| crystal | space group | system | theory | remark | result | lab value |
|---|---|---|---|---|---|---|
| KBr3 | R-3m, No. 166 | Se(Br) (2-fold site), substitution level 1/24 | MACE-MPA-0 (machine-learned potential) | - | substitutional energy 1.01 eV | - |
| filled skutterudite Fe4EuP12 | - | - | LDA+U | - | DOS within ~0.4 eV of EF 0.669 states/eV per atom; spin polarization near the Fermi level 10.30 %; highest spin magnetic moment among all atomic sites 6.539 μ_B | - |
| ZnZr3O(110) surface | Cmcm, No. 63 | 9.7-Å-thick slab | HSE06 | - | workfunction 3.38 eV | - |
| Cd4ZnSTe4 | R3m | (11-20) surface, 4.4 Å film | LDA | doubtful: it includes the strain energy of another functional's geometry | specific surface energy 0.35 J/m² | - |
| RuCrTa6(100) surface | I4/mmm, No. 139 | 6.7-Å-thick slab | r²SCAN+rVV10 | - | workfunction 4.75 eV | - |
| Ti2Si3 | Fmmm, No. 69 | As(Si) (site 1 of 2), substitution level 1/18 | HSE06 | - | DOS within ~0.4 eV of EF 0.259 states/eV per atom | - |
| Sn3Cu2Au(11-20) surface | R-3, No. 148 | 7.3-Å-thick slab | PBEsol | - | specific surface energy 0.89 J/m² | - |
| CuLi2O2 | C2/m, No. 12 | - | r²SCAN0 | - | calculated energy gap between occupied and unoccupied states 4.468 eV; highest spin magnetic moment among all atomic sites 0.744 μ_B | CuLi2O2 (Immm): ordered moment 0.96 μB (for Cu, with the whole moment ascribed to copper, at 1.5 K, by neutron diffraction, on a powder) |